Calculated properties

At the DFT (r2SCAN) level, CaScNpO6 (space group P-31c) shows a quadrupole coupling size (Sc) of 13.7 MHz, a highest NQR line (Sc) of 2.93 MHz, a field gradient Vzz (Np) of 33.4 ×10²¹ V/m², a field gradient's asymmetry (Np) of 0.00, a field gradient Vzz (O) of 3.01 ×10²¹ V/m² and a field gradient's asymmetry (O) of 0.14.
According to r²SCAN+U, Li2Co3MnO8 (space group C2/m) has a largest spin moment within a sphere of 2.64 μB.
At the r²SCAN+rVV10 level, CaIn2Te4 (space group Cccm) shows a bulk over shear modulus of 2.15, a longitudinal sound speed of 2.95 km/s, a transverse sound speed of 1.58 km/s, a mean sound speed of 1.76 km/s, a Debye temperature of 162 K and a minimum lattice thermal conductivity of 0.32 W/(m K).
According to r²SCAN+rVV10, Y8Ga3Te4S (space group R-3m) has a plasma frequency of 1.95 eV, a rms Fermi velocity of 3.05 ×10⁵ m/s, a resistivity times mean free path of 42.2 ×10⁻¹⁶ Ω m², a lowest plasma frequency of 1.65 eV, a highest plasma frequency of 2.09 eV and a resistivity times mean free path along best axis of 36.0 ×10⁻¹⁶ Ω m².
According to DFT (r2SCAN), Y5ZnS4 (space group I4/m) has an elastic constant (C11) of 179 GPa, an elastic constant (C12) of 44.7 GPa, an elastic constant (C13) of 26.1 GPa, an elastic constant (C33) of 208 GPa, an elastic constant (C44) of 38.0 GPa and an elastic constant (C66) of 53.0 GPa.
According to DFT (r2SCAN), Sc4PdInAl2 (space group R-3m) has a formation energy of -0.56 eV/atom.
At the DFT (r2SCAN) level, Cs2Sb4O11 (space group C2/m) shows a mean Bader basin volume (Cs) of 34.9 Å³, a mean Bader basin volume (Sb) of 9.2 Å³ and a mean Bader basin volume (O) of 15.1 Å³.
According to DFT (r2SCAN), Ti6PtBi2 (space group P-62m) (remark: metallic, and in good metals electrons carry most of the heat) has a bulk over shear modulus of 2.35, a longitudinal sound speed of 4.36 km/s, a transverse sound speed of 2.27 km/s, a mean sound speed of 2.54 km/s, a Debye temperature of 283 K and a minimum lattice thermal conductivity of 0.69 W/(m K).
At the r²SCAN+U level, reppiaite (Mn5V2O8(OH)4) shows a volume of 10.6 Å³/atom.
At the DFT (r2SCAN) level, Sc3Ir4Zn (space group P4/mmm) shows a shear modulus of 90.2 GPa, a Young's modulus of 234 GPa, a Poisson ratio of 0.29, a density of 12.8 g/cm³, a hydrostatic bulk modulus of 190 GPa and a universal anisotropy index of 0.06.
At the DFT (r2SCAN) level, Ti2V4Al3N3 (space group C2/c) shows a nearest neighbours (V–N) of 2.01 Å, a nearest neighbours (Ti–N) of 2.05 Å and a nearest neighbours (V–Al) of 2.73 Å.
At the r²SCAN+rVV10 level, Na2AsI5 (space group Cm) shows a formation energy of -0.74 eV/atom.
At the DFT (r2SCAN) level, VCoAl5 (space group P4/mmm) shows a field gradient Vzz (V) of 1.06 ×10²¹ V/m², a field gradient's asymmetry (V) of 0.00, a quadrupole coupling size (V) of 1.33 MHz, a highest NQR line (V) of 0.286 MHz, a field gradient Vzz (Co) of 2.70 ×10²¹ V/m² and a field gradient's asymmetry (Co) of 0.00.
At the r²SCAN+rVV10 level, Rb2TlAlCl6 (space group P21/c) shows an electrons per atom (filled shells, Cl 3p) of 5.6 and a band centre from the valence band top (filled shells, Cl 3p) of -1.79 eV.
At the DFT (r2SCAN) level, DyMg3 (space group Fm-3m) shows a volume of 24.2 Å³/atom. Experimentally, it has a volume of 23.99 Å³/atom (diffraction).
According to DFT (r2SCAN), Si (space group Cm) has a mean Bader charge (Si) of 0.00 e.